Simulation summary

HSE06 run on orthorhombic LiK3GeO4 [Pbca, no. 61] finished: calculated band-gap energy = 4.82 eV
r²SCAN+U run on Ni(BrO3)2 [P3] finished: calculated band-gap energy = 3.44 eV
HSE06+D3 run on Te3O7 [C2/c] finished: calculated band-gap energy = 1.46 eV
r2SCAN run on tetragonal Li4TeO5 [I4/m, no. 87] finished: calculated band-gap energy = 3.43 eV
r²SCAN+U run on tetragonal VTiCrO6 [P42nm, no. 102] finished: calculated band-gap energy = 0.74 eV
DD-r²SCANH with spin-orbit coupling run on Ga3AlTeSe3 [P3m1] finished: calculated band-gap energy = 1.71 eV
HSE06 run on tetragonal BeCu2GeS4 [I-42m, no. 121] finished: calculated band-gap energy = 1.53 eV
r²SCAN+rVV10 run on tetragonal TiCu2Te4 [I-42m, no. 121] finished: calculated band-gap energy = 0.00 eV
HSE06 run on hexagonal NbRaO3 [P63/mmc, no. 194] finished: calculated band-gap energy = 1.06 eV
HSE06 run on PbB2O3F2 [P31m] finished: calculated band-gap energy = 6.73 eV
vdW-DF3-opt2 run on tetragonal Nd2LiTe8Se2 [P-4m2, no. 115] (remark: 4f levels left out) finished: calculated band-gap energy = 0.00 eV
HSE06 run on trigonal Ca7Sr4Li2Si4S14 [P-3m1, no. 164] finished: calculated band-gap energy = 1.43 eV
HSE06 run on monoclinic Mo9In2Au2Se11 [C2/c, no. 15] finished: calculated band-gap energy = 1.34 eV
HSE06 run on MgInAl2As3Se [Pmm2] finished: calculated band-gap energy = 1.75 eV
HSE06 run on trigonal BiNaTeO6 [P312, no. 149] finished: calculated band-gap energy = 2.92 eV
r2SCAN run on monoclinic Ca3As2O6 [P21/c, no. 14] finished: calculated band-gap energy = 4.00 eV
HSE06 run on K3NbO4 [P2/c] finished: calculated band-gap energy = 5.36 eV
HSE06 run on rhombohedral In3O3N [R-3m, no. 166] finished: calculated band-gap energy = 1.34 eV
HSE06 run on orthorhombic NbTi2BiK2O9 [Pmm2, no. 25] finished: calculated band-gap energy = 3.73 eV
HSE06 run on orthorhombic NaSi3As3 [Cmc21, no. 36] finished: calculated band-gap energy = 1.51 eV
r²SCAN+U run on cuprite Cu2O finished: calculated band-gap energy = 0.96 eV [lab value: band gap = 2.17 eV (cuprite, single crystal, 1.2 K, optical absorption)]
r²SCAN+rVV10 run on tetragonal ordered Sr0.5Ca1.5AlGeO6 [P-4m2, no. 115] finished: calculated band-gap energy = 0.00 eV
HSE06 run on rhombohedral SnCaO3 [R-3, no. 148] finished: calculated band-gap energy = 4.80 eV [lab value: band gap = 4.4 eV (powder, optical absorption)]
HSE06+D3 run on rhombohedral VLi2Te2 [R-3m, no. 166] finished: calculated band-gap energy = 2.52 eV
HSE06 run on monoclinic MoB2O6 [C2, no. 5] finished: calculated band-gap energy = 5.86 eV
r²SCAN+U run on Cu3CoRh2O6 [C2/m] finished: calculated band-gap energy = 0.99 eV
HSEsol run on triclinic Ga4BeSe7 [P1, no. 1] finished: calculated band-gap energy = 2.13 eV
PBE0 run on triclinic SrClF5 [P-1, no. 2] finished: calculated band-gap energy = 6.74 eV
HSE06 run on monoclinic PdNa2TeS [Cm, no. 8] finished: calculated band-gap energy = 1.19 eV
HSE06 run on monoclinic Ga2MgSi2As4 [C2/m, no. 12] finished: calculated band-gap energy = 0.71 eV
HSE06 run on hexagonal W2TaLiON4 [P-6c2, no. 188] finished: calculated band-gap energy = 1.13 eV
DD-r²SCANH with spin-orbit coupling run on HfZrO4 [P-4m2] finished: calculated band-gap energy = 6.70 eV